Computed values

| Crystal | Space group | Case | measured | Method | ε(0) |
|---|---|---|---|---|---|
| cubic SnZrBa2O6 | No. 225 | under 4.5 GPa | - | r²SCAN | 21.9 |
| tetragonal CaS2 | No. 140 | - | - | GGA-PBEsol | 11.3 |
| monoclinic TaInO4 | No. 12 | +0.75% axial strain in the [010] direction | - | GGA-PBEsol | 15.8 |
| HfTiGe2O8 | I-4 | at 8 GPa | - | r²SCAN | 21.9 |
| monoclinic AlCuSeS | No. 9 | - | - | GGA-PBEsol | 9.5 |
| triclinic In2K2SiGe3O12 | No. 1 | - | - | GGA-PBEsol | 8.3 |
| monoclinic Tl3Sr2BaS3Cl3 | No. 8 | +2% equibiaxial strain in (001) | - | GGA-PBEsol | 10.9 |
| tetragonal Na4OI2 | No. 139 | - | - | GGA-PBEsol | 7.8 |
| monoclinic YSeO3F | No. 11 | -1.5% axial strain in the [100] direction | - | r2SCAN+D3(BJ)-ATM | 8.4 |
| monoclinic BiSO3F | No. 11 | - | - | GGA-PBEsol | 19.0 |
| CaO | - | -1.6% axial strain in the [110] direction | unstrained CaO (Fm-3m): static permittivity = 11.8 (283 K, dielectric measurement at 2 MHz) | LDA | 14.6 |
| monoclinic Al5P3As2 | No. 5 | lattice parameters set to Ga5P3As2 values | - | r²SCAN | 9.7 |